{"compound": "La2InAl2Sb", "space_group": "No. 44", "system": "under biaxial strain of -2% in the (001) plane", "method": "GGA-PBEsol", "length of lattice vector a [Å]": 4.371, "cell parameter along the b axis [Å]": 4.406, "unit cell dimension c [Å]": 15.90, "mass per unit volume [g/cm³]": 6.164, "average nearest-neighbor distance [Å]": 2.826, "shortest bond length from Al to its first coordination sphere [Å]": 2.544}
{"compound": "FeMn2CSn", "space_group": "No. 123", "method": "PET-OMat-S (machine-learned potential)", "formation energy [eV per atom]": -0.04}
{"compound": "Mg2CdZnO4", "space_group": "Imm2", "method": "GGA-PBE", "average electron effective mass [m_0]": 0.22}
{"compound": "L10 TiAl", "method": "AM05", "average volume per atom [Å³ per atom]": 15.8}
{"compound": "W3GeSi5", "space_group": "No. 8", "method": "r²SCAN", "length of lattice vector a [Å]": 8.501, "cell parameter along the b axis [Å]": 3.231, "unit cell dimension c [Å]": 9.705, "mass per unit volume [g/cm³]": 10.30, "average nearest-neighbor distance [Å]": 2.596, "∠(a, c) of the conventional cell [°]": 112.3}
{"compound": "BiLiOS", "space_group": "No. 129", "method": "PBE+D3(BJ)", "average volume per atom [Å³ per atom]": 16.0}
{"compound": "WVS2Se2", "system": "free-standing 2D crystal", "method": "GGA-PBE", "average nearest-neighbor distance [Å]": 2.424, "thickness d from the bottommost to the topmost atom [Å]": 3.388, "length of lattice vector a [Å]": 3.254, "cell parameter along the b axis [Å]": 11.32, "average distance from the V site to its 6 nearest neighbors [Å]": 2.433}
{"compound": "SrCrSbO4", "space_group": "Pnma", "method": "PBE+U", "length of lattice vector a [Å]": 7.201, "cell parameter along the b axis [Å]": 6.376, "unit cell dimension c [Å]": 10.45}
{"compound": "CoNi3Si8", "space_group": "No. 221", "system": "under biaxial strain of -1% in the (111) plane", "method": "PET-OMat-S (machine-learned potential)", "energy difference ΔE with respect to the unstrained lattice [meV/atom]": 1.782, "average in-plane stress (σ_xx + σ_yy)/2 (tensile > 0) [GPa]": -2.236}
{"compound": "ordered Sc0.5In0.5N", "space_group": "No. 166", "method": "rev-vdW-DF2", "formation energy [eV per atom]": -1.01}
{"compound": "ZnSc2PbO6", "space_group": "P-6m2", "system": "on the lattice of ZnIn2PbO6", "method": "r²SCAN", "theoretical minimum direct band gap [eV]": 0.612}
{"compound": "TaV2C3", "space_group": "P-6m2", "method": "GGA-PBE", "remark": "without LO-TO splitting", "highest Γ-point phonon frequency [1/cm]": 780}
{"compound": "CuFCl", "space_group": "F-43m", "method": "r²SCAN", "total magnetic moment per atom [μ_B/atom]": 0.33}
{"compound": "ordered Mg0.4Hg0.6Te", "space_group": "No. 44", "method": "RPBE", "average volume per atom [Å³ per atom]": 36.5}
{"compound": "Sc3InGa2N6", "space_group": "No. 156", "system": "-3.6% (0001) biaxial strain, out-of-plane dimension fixed", "method": "GGA-PBEsol", "average in-plane stress (σ_xx + σ_yy)/2 (tensile > 0) [GPa]": -22.90}
{"compound": "wurtzite BP", "method": "GFN1-xTB (tight binding)", "harmonic mean of the directional hole effective masses [m_0]": 0.293}
{"compound": "AuBr", "space_group": "No. 138", "system": "-4.5% [100] uniaxial strain, lateral dimensions fixed", "method": "vdW-DF-cx", "remark": "without LO-TO splitting", "highest Γ-point phonon frequency [1/cm]": 243}
{"compound": "MgSiN2", "space_group": "No. 156", "method": "vdW-DF-C09", "min. optical phonon freq. at Γ (imag. as negative) [1/cm]": 202.1}
{"compound": "Rb2Se3", "space_group": "No. 36", "method": "HSE06@PBE", "theoretical energy band gap [eV]": 1.36}
{"compound": "cubic perovskite BaTiO3", "lab value": "band gap 3.41 eV (thermal gap from high-temperature equilibrium conductivity (above 600 C), conductivity minimum vs PO2)", "method": "PBE0", "theoretical energy band gap [eV]": 3.93}
{"compound": "Rh6PbGe", "space_group": "P-6m2", "method": "r²SCAN", "remark": "doubtful: it includes the strain energy of another functional's geometry", "formation energy [eV per atom]": -0.06}
{"compound": "InGaO3 II", "lab value": "InGaO3 (β-Ga2O3 type, C2/m): band gap 3.3 eV (approximate)", "method": "HSEsol", "theoretical minimum direct band gap [eV]": 3.386}
{"compound": "cubic CsGeCl3", "space_group": "No. 221", "method": "PET-OMat-S (machine-learned potential)", "average volume per atom [Å³ per atom]": 30.6}
{"compound": "Mn3Fe3Ni2", "space_group": "No. 99", "method": "SevenNet-0 (machine-learned potential)", "G_Hill [GPa]": 90.82, "modulus of elasticity (Hill average) [GPa]": 244.5, "single-crystal elastic constant C11 [GPa]": 305.6, "single-crystal elastic constant C12 [GPa]": 237.4, "single-crystal elastic constant C13 [GPa]": 241.0, "single-crystal elastic constant C33 [GPa]": 340.8}
{"compound": "zinc-blende SiC", "lab value": "volume 10.35 Å³/atom (diffraction)", "method": "GGA-PBEsol", "average volume per atom [Å³ per atom]": 10.5}
{"compound": "ordered Ta1.5Nb0.5O5", "space_group": "No. 25", "system": "uniaxial strain ε = +3% along [001]", "method": "GGA-PBE", "average volume per atom [Å³ per atom]": 12.9}
{"compound": "In2AlBN4", "space_group": "No. 6", "method": "r²SCAN", "average electron effective mass [m_0]": 0.22}
{"compound": "Cu2S", "space_group": "Pn-3m", "lab value": "Cu2S (γ): smallest direct gap 1.7 eV (film, 300 K, transmission and reflection)", "method": "WC", "theoretical minimum direct band gap [eV]": 1.508}
{"compound": "TaSTe", "space_group": "No. 216", "method": "GGA-PBE", "mass per unit volume [g/cm³]": 7.529, "average nearest-neighbor distance [Å]": 2.595, "length of lattice vector a [Å]": 10.63, "average distance from the Ta site to its 3 nearest neighbors [Å]": 2.429}
{"compound": "Mo", "space_group": "No. 229", "lab value": "C44 108.9 GPa (bcc, 298 K), Poisson's ratio 0.3 (bcc, polycrystal, from sound speeds), longitudinal speed of sound 6475 m/s (293 K), transverse speed of sound 3.47 km/s (ultrasonic), Debye temperature 380 K (bcc, mean value)", "method": "GGA-PBE", "single-crystal elastic constant C44 [GPa]": 102.6, "ν_VRH": 0.300, "polycrystalline longitudinal sound velocity [km/s]": 6.459, "transverse elastic wave velocity in the polycrystal [km/s]": 3.455, "Debye temperature from elastic wave velocities [K]": 457.7}
{"compound": "Zr2TiSnTe8", "space_group": "No. 10", "method": "r²SCAN", "electronic density of states near the Fermi level (within about 0.4 eV) [states/eV per atom]": 0.372}
{"compound": "c-HfO2", "lab value": "HfO2 (P21/c): Debye temperature 484 K (polycrystal, from elastic constants, from sonic-resonance elastic moduli)", "method": "PET-OMat-S (machine-learned potential)", "polycrystalline longitudinal sound velocity [km/s]": 6.127, "transverse elastic wave velocity in the polycrystal [km/s]": 3.294, "Debye temperature from elastic wave velocities [K]": 494.3}